Calculated properties

With r2SCAN+rVV10, we obtain for alpha′-Ga2S3 (space group Cc, No. 9) (spin polarisation off) a volume of 21.3 Å³ per atom. As measured, Ga2S3 (Cc) has a volume of 21.34 Å³/atom (294 K, diffraction).

With r2SCAN, we obtain for Bi2Tc2O7 (space group I-42d, No. 122) a density of 8.34 g/cm³ and a cohesive energy of 4.88 eV/atom.

Calculations on Co3NiAlSi3(-121) (space group P1, No. 1) (spin polarisation off) with r2SCAN yield a surface energy of 2.28 J/m².

With r2SCAN, we obtain for Sr3WCr2MnCu2 (space group P-3m1, No. 164) a largest atomic moment of 3.84 μB.

Calculations on YFeC2 (space group Amm2, No. 38) with r2SCAN yield a theoretical band gap of 0.00 eV.

With r2SCAN, we obtain for Ca2SiO4 (space group Pbcm, No. 57) a bulk modulus of 109 GPa. Experiment gives Ca2SiO4 (P21/c) a bulk modulus of 103 GPa (powder).

Calculations on TlSr4Hf12TaO32 (space group R-3, No. 148) with HSE06 yield a theoretical band gap of 5.21 eV.

Calculations on the (10-2) surface of Mg3MoN4 (space group C2) with r2SCAN yield a surface energy of 1.21 J/m².

Calculations on V2FeIr (space group Fm-3m) with r2SCAN yield a largest atomic moment of 2.56 μB, a magnetisation of 0.22 T, a size of the spin polarisation at Fermi level of 20 % and a lead of parallel spins over the best other order of 7 meV per magnetic atom.

With r2SCAN+rVV10, we obtain for GeV3OS4 (space group P-1, No. 2) a formation energy of -1.26 eV per atom.

Calculations on MnAlSi2 (space group Cmmm, No. 65) with r2SCAN yield a largest atomic moment of 1.57 μB, a magnetisation of 0.27 T, a size of the spin polarisation at Fermi level of 30 % and a lead of parallel spins over the best other order of 4 meV per magnetic atom.

Calculations on InNb3O6 (space group P21) with r2SCAN yield a volume of 13.6 Å³ per atom.

With r2SCAN, we obtain for Fe4Co3NiSi16 (space group P4/mmm) a largest atomic moment of 0.66 μB, a magnetisation of 0.00 T, a size of the spin polarisation at Fermi level of 0.00 % and a lead of parallel spins over the best other order of -6 meV per magnetic atom.

With r2SCAN, we obtain for CaFe8As24 (space group Pm-3, No. 200) a density of 6.60 g/cm³, an energy above competing phases of 19 meV/atom, a cohesive energy of 3.45 eV/atom and a states at Fermi level of 0.35 per eV per atom.

With r2SCANh, we obtain for LiPbNdIrO6 (space group P2_1, No. 4) (remark: 4f levels left out) a theoretical band gap of 1.13 eV.

Calculations on Mg2Ga2PN5 (space group P1, No. 1) with r2SCAN+rVV10 yield a net magnetic moment of 0.00 μB per atom.

With r2SCAN, we obtain for LaSc2Ge3 (space group Cmcm) a density of 5.64 g/cm³, an energy above competing phases of 111 meV/atom, a cohesive energy of 4.75 eV/atom and a states at Fermi level of 0.66 per eV per atom.

With r2SCAN+U, we obtain for Na3BaCrW2ReO12 (space group P2/c, No. 13) a net magnetic moment of 0.00 μB per atom.

Calculations on Be3Bi2P4 (space group P2_1/m, No. 11) with r2SCAN+rVV10 yield a net magnetic moment of 0.00 μB per atom.

Calculations on MoNi3As3 (space group Pmm2, No. 25) with r2SCAN+rVV10 yield a formation energy of -0.28 eV per atom.

With derived from r2SCAN and from AFQMC on cohesion (with the RPA's size correction), we obtain for BeWN2 (space group P63mc) a cohesive energy per volume by AFQMC of 0.724 eV/Å³.

With HSE06, we obtain for Ag2W2O7 (space group Cmc2_1, No. 36) a net magnetic moment of 0.00 μB per atom.

With r2SCAN, we obtain for HfRhAs (space group Pnma, No. 62) a bulk modulus of 196 GPa.

With r2SCAN, we obtain for LaAl2 (space group I4_1/amd, No. 141) a density of 4.15 g/cm³, an energy above competing phases of 31 meV/atom, a cohesive energy of 4.22 eV/atom and a states at Fermi level of 0.62 per eV per atom. As measured, LaAl2 (Fd-3m) has a density of 4.74 g/cm³ (X-ray density).